| Crystal | Symmetry | experiment | Theory | Compression modulus [GPa] |
|---|---|---|---|---|
| Mg2AgB3 | Cmcm | - | r²SCAN | 118 |
| LiZnGeTaN$_4$ | I$\bar{4}$ | - | r²SCAN | 138 |
| wulfenite (PbMoO$_4$) | - | bulk modulus 72 GPa | r²SCAN | 76 |
| LiVS$_2$ (lithium vanadium sulfide) | R3m | - | GGA-PBEsol | 86 |
| Ti5Fe7Sb4 | P-43m | - | r²SCAN | 139 |
| TlCuO (thallium copper oxide) | Cmcm | - | r2SCAN+U | 13 |
| LiCa$_4$AlAs$_4$ (lithium calcium aluminum arsenide) | P2$_1$ | - | r²SCAN | 47 |
| tetragonal beta-Bi$_2$O$_3$ | - | bulk modulus 38 GPa (powder, synchrotron X-ray diffraction in a diamond anvil cell) | r²SCAN | 35 |
| Fr2Cs2Se | R-3m | - | r²SCAN | 4 |
| Rb2PrInCl6 | P21/c | - | r2SCAN+rVV10 | 17 |
| Mg$_3$NiO$_4$ (magnesium nickel oxide) | Pm$\bar{3}$m | - | r2SCAN+U+rVV10 | 178 |
| AlSeBr | P6$_3$mc | - | r2SCAN+rVV10 | 26 |